Simulation summary

* Ag3NbTe2S2 (Cmm2, #35): HSE06@PBE theoretical band gap 2.00 eV
* (11-20) InAlAsSb surface (P3m1, #156), 10.8 Å film: DFT-PBE theoretical band gap 0.82 eV
* Cd2AsCl (P3m1): WC theoretical band gap 0.00 eV
* BiSbTe3 (P2_1/m, #11), two-dimensional structure, 1 layer: rVV10 theoretical band gap 0.79 eV
* Rb2KAsCl5F (I4mm, #107): SCAN theoretical band gap 3.77 eV
* 4H-CdI2: HSE06@PBE theoretical band gap 3.05 eV; vs experimental value: band gap = 3.47 eV (an indirect gap, at an unstated temperature, from the absorption edge)
* Al4Sb3As (P-43m, #215): GW (G0W0 from PBEsol) theoretical band gap 1.36 eV
* Th3ScAs4 (Pm-3m, #221): DFT-r2SCAN theoretical band gap 0.00 eV
* HfPdBi (I4mm), (110) surface, 9.6 Å film: DFT-PBEsol theoretical band gap 0.00 eV
* InAlSb2 (R3m, #160): HSE06@PBE theoretical band gap 0.78 eV
* AgP2BiSe6 (R-3, #148), two-dimensional structure, 3 layers: HSE06@PBE theoretical band gap 2.11 eV; vs experimental value: bulk AgP2BiSe6 (R-3): band gap = 1.44 eV (single crystal, optical transmission)
* Mo2Te3S (Cm, #8), two-dimensional structure, 1 layer: DFT (LDA) theoretical band gap 1.08 eV
* In3AlGa2N6 (P31m), (10-10) surface, 15.2 Å film: DFT-r2SCAN theoretical band gap 0.99 eV
* low-cristobalite GaPO4: DFT-PBE theoretical band gap 4.64 eV; vs experimental value: GaPO4 (P3121): band gap = 7.1 eV
* (001) diamond cubic Si surface (Fd-3m, #227), 9.5 Å film, hydrogen-capped: HSE06@PBE theoretical band gap 1.96 eV; vs experimental value: bulk Si (cubic, Fd-3m): band gap = 1.12 eV (298 K)
* Hf3W3Mo2N8 (Pm, #6): DFT-r2SCAN theoretical band gap 0.00 eV
* SnPtSe4 (P2/m, #10): optB88-vdW theoretical band gap 0.00 eV
* (10-10) wurtzite ZnO surface (P6_3mc, #186), 5.6 Å film: HSE06@PBE theoretical band gap 3.00 eV; vs experimental value: bulk ZnO (wurtzite, P63mc): band gap = 3.4 eV (300 K)
* CsH2AsO4 (P21/m): DFT-HSE06 theoretical band gap 6.05 eV
* Sr2ZrTiO6 (I4/m), (100) surface, 5.6 Å film: DFT-PBEsol theoretical band gap 3.65 eV
* (111) cubic Li2S surface, 13.2 Å film: DFT-PBEsol theoretical band gap 3.51 eV
* (001) ScInN2 surface (I4_1/amd, #141), 6.8 Å film: DFT-PBEsol (remark: doubtful: the gap is so narrow that the bands may be crossed or inverted) theoretical band gap 0.14 eV
* CsRb4Ca2As3 (I4/mmm, #139): RPBE (remark: doubtful: so small a gap may close between the k-points) theoretical band gap 0.02 eV
* SrMgScCd, film, in (110) orientation,, about 8 Å thick: MS2 theoretical band gap 0.00 eV
* Cd2ZnTe3 (P3m1), (11-20) surface, 4.6 Å film: HSE06@PBE theoretical band gap 2.73 eV
* (001) Sn3Ge surface (C2/c, #15), 4.0 Å film: WC theoretical band gap 0.00 eV
* HfZrS2Se2 (P2/m), sheet, 2 layers: DFT (LDA) theoretical band gap 0.36 eV
* langasite-type Ba3Zn3P2TeO14: HSE06@PBE theoretical band gap 4.68 eV
* (001) GeSi3 surface (P2/m, #10), 13.5 Å film, hydrogen-capped: DFT-PBEsol theoretical band gap 0.60 eV
* MgZnCl4 (C2/m): HSE06@PBE theoretical band gap 5.86 eV
* PbSe (Cmcm, #63), two-dimensional structure, 1 layer: DFT-PBE theoretical band gap 1.30 eV; vs experimental value: bulk PbSe (NaCl type, Fm-3m): band gap = 0.26 eV (at L)
* (11-20) TaInSe2 surface (P-6m2, #187), 10.2 Å film: DFT-PBE theoretical band gap 0.00 eV